## clinopyroxene magnesium metagermanate (C2/c), +3.6% uniaxial strain along [001]
HSE06@PBE results
computed lowest direct bandgap: 4.489 eV
lab value: unstrained MgGeO3 (Pbca): optical gap 5.68 eV (polycrystal, 295 K, diffuse reflectance)

## NbHfO4 (P-4m2)
r2SCAN results
near-Fermi-level density of states (DOS, window half-width ≈ 0.2 eV): 0.661 states/eV per atom

## NiPtGeSi (P2_1)
PBE results
near-Fermi-level density of states (DOS, window half-width ≈ 0.2 eV): 0.411 states/eV per atom

## GeSi2N4 (Pm)
PBE results
volume: 11.3 Å³/atom

## Cu3Co (R-3m), -3% biaxial strain in the (11-20) plane
vdW-DF2 results
near-Fermi-level density of states (DOS, window half-width ≈ 0.2 eV): 0.638 states/eV per atom
average band velocity magnitude at E_F: 4.447 10⁵ m/s
spin polarisation in the vicinity of the Fermi level: -51.91 %
maximum atom-resolved spin moment: 1.658 μ_B
strain energy E_s: 14.89 meV/atom
mean in-plane stress (negative in compression): -6.475 GPa

## T2-Ta5B2Si (I4/mcm)
PBEsol results
near-Fermi-level density of states (DOS, window half-width ≈ 0.4 eV): 0.350 states/eV per atom

## PbSi2Ge3 (Cm)
MACE-MPA-0 (machine-learned potential) results
remark: without LO-TO splitting
maximum zone-center phonon frequency (no LO-TO splitting): 312 1/cm

## AlInZnO4 (Imma), -4.5% uniaxial strain along [010], other dimensions held
PBEsol+D3(BJ) results
remark: doubtful
hole effective mass (harmonic mean over directions): 1.737 m0

## Ga2AlPAs2 (I-4m2)
HSE06@PBE results
computed lowest direct bandgap: 2.140 eV

## Ti2YKO6 (P4/mmm), at 1.5 GPa
AM05 results
electron band mass: 0.55 m0

## NiPdSn8 (C222)
PBEsol results
volume: 22.9 Å³/atom

## Zr2LaNaO6 (Imm2)
r2SCAN results
theoretical density: 5.408 g cm⁻³
avg. NN distance r_NN: 2.149 angstrom
lattice constant a: 5.808 angstrom
unit cell dimension b: 8.096 angstrom
c-axis lattice parameter: 5.752 angstrom
closest interatomic contact involving zirconium: 2.080 angstrom